DFT results

DFT (r2SCAN) run on KLaZrTiO6 (space group I-4, tetragonal), biaxial ε∥ = +3%, (001) plane finished: total energy per atom referenced to zero strain = 20.72 meV/atom, half-trace of the in-plane stress tensor (compression negative) = 8.509 GPa
rev-vdW-DF2 run on ScBN2 (space group P-6m2) finished: enthalpy of formation = 0.21 eV atom⁻¹
SevenNet-0 (machine-learned potential) run on SnSi2Ge3 (space group Imm2), +0.5% uniaxial strain along [001] (remark: without LO-TO splitting) finished: maximum zone-center phonon frequency (no LO-TO splitting) = 335 cm⁻¹
DFT (PBEsol) run on MoSSe, 2D sheet, ε_biax = +1% in plane finished: min. optical phonon freq. at Γ (imag. as negative) = 205.7 cm⁻¹
DFT (PBEsol) run on Au4InP (space group F-43m, cubic) finished: mean atomic volume = 19.2 Å³/atom
DFT (PBEsol) run on NaLiAl2Se4 (space group C2221) finished: bulk modulus K = 27 GPa
PBEsol+D3(BJ) run on InGaN2 (space group P3m1, trigonal), -1.5% [11-20] uniaxial strain, lateral dimensions fixed finished: computed bandgap energy = 0.33 eV; vs experiment: In0.5Ga0.5N (alloy, wurtzite, P63mc): band gap 1.75 eV (film, 295 K, optical absorption)
DFT (LDA) run on Cs2Ga2Br3F3 (space group R3m) finished: enthalpy of formation = -2.04 eV atom⁻¹
DFT (PBEsol) run on Ge2HfN4 (space group Pm), +1.5% biaxial strain in the (010) plane finished: CBM effective mass = 0.28 mₑ
DFT (LDA) run on Hf2NTe (space group Pmm2) finished: mean atomic volume = 16.9 Å³/atom
MACE-MPA-0 (machine-learned potential) run on NbSi2 (space group P6222), on the lattice of MoSi2 finished: c44 = 155.5 GPa, Poisson's ratio (Voigt–Reuss–Hill average) = 0.275, isotropic aggregate VP = 9.475 km/s, shear sound speed (polycrystalline) = 5.280 km/s, θD from elastic constants = 735.6 K; vs experiment: unstrained NbSi2 (P6222): Debye temperature 579 K (calorimetric, low-temperature specific heat); unstrained NbSi2 (P6422): C44 145.3 GPa (single crystal, resonant ultrasound spectroscopy), Poisson's ratio 0.18 (single crystal, isotropic average of resonant ultrasound elastic constants)
DFT (LDA) run on PrFe2GaBi (space group I4mm) finished: crystal density = 9.540 g cm⁻³, mean nearest-neighbor separation = 2.520 Å, unit-cell parameter a = 4.130 Å, unit-cell edge length c = 10.84 Å, average Bi-site bond length (4 nearest neighbors) = 2.542 Å
SevenNet-0 (machine-learned potential) run on Hf2TaNi2Si3 (space group Cm, monoclinic) finished: polycrystalline shear modulus in the Voigt-Reuss-Hill approximation = 48.94 GPa, VRH Young's modulus = 135.2 GPa, Poisson's ratio (Voigt–Reuss–Hill average) = 0.381, isotropic aggregate VP = 4.952 km/s, shear sound speed (polycrystalline) = 2.172 km/s, θD from elastic constants = 297.4 K
DFT (PBE) run on Ca2Ni7B3 (space group P6/mmm, hexagonal) finished: magnetic moment = 0.00 μ_B/atom
PET-MAD-S 1.6 (machine-learned potential) run on SrGaAl2Si (space group P-3m1, trigonal), uniaxially strained by +1% along [1-100] finished: mean atomic volume = 23.3 Å³/atom
DFT (LDA) run on Re2S3Se, 2D sheet, lattice parameters set to W2S3Se values (remark: doubtful) finished: workfunction = 4.63 eV
mBJ run on YLuAl2O6 (space group P-3m1, trigonal) finished: CBM effective mass = 0.46 mₑ
rev-vdW-DF2 run on MoCrS2Se2 (space group P3m1), -1.2% biaxial strain in the (0001) plane finished: total energy per atom referenced to zero strain = 3.927 meV/atom, half-trace of the in-plane stress tensor (compression negative) = -2.820 GPa
DFT (PBEsol) run on theta-Al2O3, pressurized to 2.5 GPa finished: unit-cell parameter a = 11.79 Å, b-axis lattice constant = 2.919 Å, unit-cell edge length c = 5.638 Å, crystal density = 3.600 g cm⁻³, mean nearest-neighbor separation = 1.793 Å, shortest O–neighbor distance in the first coordination shell = 1.764 Å; vs experiment: Al2O3 (C2/m): a = 11.854, b = 2.904, c = 5.622 Å (neutron powder diffraction, on the paper's own axes); Al2O3 (θ, C2/m) at ambient pressure: density 3.56 g/cm³ (293 K)
SevenNet-0 (machine-learned potential) run on La2YAlO6 (space group P4/mmm) finished: min. optical phonon freq. at Γ (imag. as negative) = -279.6 cm⁻¹
DFT (PBE) run on MgZn2O3 (space group P3m1), +0.75% biaxial strain in the (0001) plane (remark: without LO-TO splitting) finished: maximum zone-center phonon frequency (no LO-TO splitting) = 559 cm⁻¹
DFT (PBEsol) run on Hf4Ti3N7 (space group C2/m), -1% uniaxial strain along [010] finished: density of states within about 0.4 eV of the Fermi energy = 0.361 states/eV per atom, total energy per atom referenced to zero strain = 1.411 meV/atom, axial stress under uniaxial loading (tensile positive) = -4.332 GPa
DFT (PBE) run on ScNbO4 (space group Cmmm, orthorhombic), uniaxially strained by +3% along [010] finished: unit-cell parameter a = 6.708 Å, b-axis lattice constant = 7.127 Å, unit-cell edge length c = 3.112 Å, crystal density = 4.506 g cm⁻³, mean nearest-neighbor separation = 2.012 Å, shortest O–neighbor distance in the first coordination shell = 1.975 Å
DFT (PBEsol) run on Pb2FeNbO6 (space group P4/mmm, tetragonal), biaxial ε∥ = +1.6%, (001) plane (remark: doubtful) finished: mean atomic volume = 12.6 Å³/atom
PBE+D3 run on Au5Bi (space group R32, rhombohedral), +1.6% [1-100] uniaxial strain, lateral dimensions fixed finished: density of states within about 0.2 eV of the Fermi energy = 0.251 states/eV per atom, total energy per atom referenced to zero strain = 1.465 meV/atom, axial stress under uniaxial loading (tensile positive) = 1.442 GPa
PBE+D4 run on InGa3Al2N6 (space group P3m1), +2.25% biaxial strain in the (0001) plane, other dimensions held finished: computed bandgap energy = 1.04 eV
DFT (PBEsol) run on FeIrPtNi (space group P2/m, monoclinic), lattice parameters set to FeCoPtNi values finished: magnetic moment = 0.93 μ_B/atom
SevenNet-0 (machine-learned potential) run on Ag6BSi2 (space group P-62m, hexagonal) finished: c44 = 7.95 GPa, Poisson's ratio (Voigt–Reuss–Hill average) = 0.462
SCAN run on spinel MnFe2O4 finished: magnetic moment = 0.71 μ_B/atom; vs experiment: saturation moment per atom 0.693 μB (spinel)
DFT (PBEsol) run on BiTaSe4 (space group Cmmm, orthorhombic) finished: mean atomic volume = 27.5 Å³/atom
DFT (PBE) run on LiCl (space group P63mc) finished: mean atomic volume = 21.0 Å³/atom; vs experiment: LiCl (Fm-3m): volume 17.00 Å³/atom (diffraction)
DFT (PBEsol) run on Cd3Zn2S3Se2 (space group Cm), +1.5% uniaxial strain along [001] finished: computed smallest valence-to-conduction band gap at the same k-point = 0.907 eV